β-SnSe (space group Cmcm), (010) plane strained biaxially by -2% by rev-vdW-DF2 -> volume 26.0 Å^3/atom; vs experimental value: unstrained SnSe (Fm-3m): volume 27.27 Å³/atom (diffraction)